DFT results

At the GGA-PBEsol level, β-Mn-type Mo3Al2C (-0.8% uniaxial strain along [111]) shows an average volume per atom of 13.2 Å3/atom.

Measurements on Si (Fd-3m) find a volume of 20.02 Å³/atom (298 K, diffraction). According to r2SCAN+rVV10, simple cubic silicon (started as Pm-3m) has an average volume per atom of 16.1 Å3/atom.

When unstrained K2UO4 (I4/mmm) is measured, the volume is 17.62 Å³/atom (diffraction). At the r2SCAN+rVV10+SOC level, tetragonal K2UO4 (potassium uranate) (I4/mmm, tetragonal) (+2% biaxial strain in the (100) plane) shows an average volume per atom of 18.0 Å3/atom.

At the PET-MAD-S 1.6 (machine-learned potential) level, orthorhombic Cd1 La6 Si1 Zn4 (Cmmm, orthorhombic) shows an average volume per atom of 26.7 Å3/atom.

At the r²SCAN level, rhombohedral Ge3 Pt2 Se5 (R-3m, rhombohedral) (at 12 GPa) shows an average volume per atom of 17.8 Å3/atom.

According to PET-OMat-S (machine-learned potential), orthorhombic Co1 Cu3 Mn2 Pt2 (Amm2, orthorhombic) has an average volume per atom of 13.2 Å3/atom.

In the lab, unstrained TiRu (Pm-3m) shows a volume of 14.42 Å³/atom (diffraction). According to SCAN, B2 TiRu (Pm-3m, cubic) (+0.75% uniaxial strain along [111]) has an average volume per atom of 14.2 Å3/atom.

At the GGA-PBEsol level, rhombohedral Al2 Co1 Fe4 (R-3m, rhombohedral) shows an average volume per atom of 11.2 Å3/atom.

According to MACE-MPA-0+D3(BJ) (machine-learned potential), InAlS2Se (Cmc21) (+3% biaxial strain in the (010) plane) has an average volume per atom of 23.7 Å3/atom.

At the MACE-MPA-0 (machine-learned potential) level, tetragonal B2 Si2 U3 (I4/mmm, tetragonal) shows an average volume per atom of 16.6 Å3/atom.

At the PET-OMat-S+D3(BJ) (machine-learned potential) level, tetragonal Ga2 N7 Sc2 Y3 (I4/mmm, tetragonal) shows an average volume per atom of 12.4 Å3/atom.

When C3H3IO2 (Cmce) at ambient pressure is measured, the volume is 13.97 Å³/atom (213 K, diffraction). According to HSE06+D3(BJ), orthorhombic C3H3IO2 (Cmce, orthorhombic) (at 0.5 GPa) has an average volume per atom of 12.8 Å3/atom.